Simulation summary

compound, symmetry, case, theory, remark, result, measured
InAl2N3, Cc, -2.25% biaxial strain in the (001) plane, GGA-PBEsol, -, atomic volume 11.6 Å^3/atom, -
TaSi2, Fm-3m, -, GGA-PBE, -, atomic volume 18.6 Å^3/atom, TaSi2 (P6422): volume 14.47 Å³/atom (diffraction)
SiGe3O8, Immm, -2% biaxial strain in the (001) plane, LDA, -, calculated band gap 2.97 eV, -
C2 Nb1 Ta1, Imm2, -, PET-MAD-S 1.6 (machine-learned potential), -, softest optical mode frequency at q = 0 (negative if unstable) 133.3 1/cm, -
Ge1 Ni2 Si1, Pmc2_1, -, GGA-PBE, doubtful: it includes the strain energy of another functional's geometry, formation energy -0.38 eV/atom, -
double perovskite Sr2InTaO6, -, -, GGA-PBEsol, -, atomic volume 13.4 Å^3/atom, volume 13.35 Å³/atom (diffraction)
Au5 Pd3 Sn8, P-3m1, -, PET-OMat-S (machine-learned potential), -, bulk elastic modulus 77 GPa, -
Sb2 Se1 Te2, -, "two-dimensional (2D) nanosheet, +2.4% in-plane biaxial strain", LDA, -, electron effective mass 0.09 mₑ, -